DFT results

At the drift-diffusion with the PBEsol barrier (HSE06 oxide band edges) level, the TiN/1.8 nm HfO$_2$/0.5 nm SiO$_2$ gate stack with 3 N in the O layer and 4 W in the contact atomic layer shows a gate-source threshold voltage of 0.215 V and a channel sheet carrier density of 9.01 10¹²/cm².

At the VASP (r²SCAN) level, GaP doped with Be to 1×10¹³ cm⁻³ at a strain of +0.6% shows an E$_B$ of 44.9 meV and a root-mean-square radius of 2.48 nm.

At the r²SCAN+rVV10 level, WSiO$_5$ in P321 shows a cell volume per atom of 14.2 Å³ per atom.

At the r²SCAN+rVV10 level, CdI2-type MgBr$_2$ shows a calculated minimum direct band gap of 5.12 eV. In experiments on it, the band gap is 8.2 eV.

According to r2SCAN, SnTe$_2$O$_6$ in P-3 has a cell volume per atom of 17.5 Å³ per atom.

At the DFT code (PBEsol) level, Si: silicon with 1 Al, 1 Si and 1 H added, in charge state +2, structure d1e68b shows an energy change from the start of -0.58 eV.

According to r2SCAN, Na4BaSrO4 in P-3m1 has a density of 3.98 g/cm3, a decomposition energy (negative if stable) of 15 meV per atom and a crystal binding energy relative to isolated atoms of 3.90 eV/atom.

At the r²SCAN+rVV10 level, the (100) surface of NaTl2F4 in C2/m shows a surface energy of 0.34 J/m2.

At the r²SCAN+rVV10 level, Cs2PdPt2S4 in Fddd shows a calculated energy gap of 1.37 eV.

According to r²SCAN+rVV10, AlAcN$_2$ in I-42d has a cell volume per atom of 14.9 Å³ per atom.

At the r2SCAN level, GdN in Fm-3m shows a cell volume per atom of 15.4 Å³ per atom. In experiments on GdN (Fm-3m), the volume is 15.62 Å³/atom (diffraction).

According to r2SCAN, Cu$_2$IrRh in R3m has a formation energy from the elements of 0.05 eV/atom.

At the HSE06+D3 level, matlockite (PbClF) shows a cell volume per atom of 19.9 Å³ per atom. When PbClF (P4/nmm) is measured, the volume is 20.40 Å³/atom (diffraction).

According to r2SCAN, Ca26PoS27 in I4/mmm has a net magnetization of 0.00 Bohr magnetons per atom.

At the embedded-cluster CASCI(3,5) on r²SCAN orbitals level, Mo³⁺-doped Cs$_2$NaInCl$_6$ shows a ⁴A_2 → ²E transition energy of 1.271 eV, an energy difference between the ⁴T_2 absorption and emission maxima of 0.578 eV and an emission photon energy of 1.271 eV.

According to r2SCAN, Cu$_4$Th$_3$Ge$_4$ in Immm has a net magnetization of 0.00 Bohr magnetons per atom.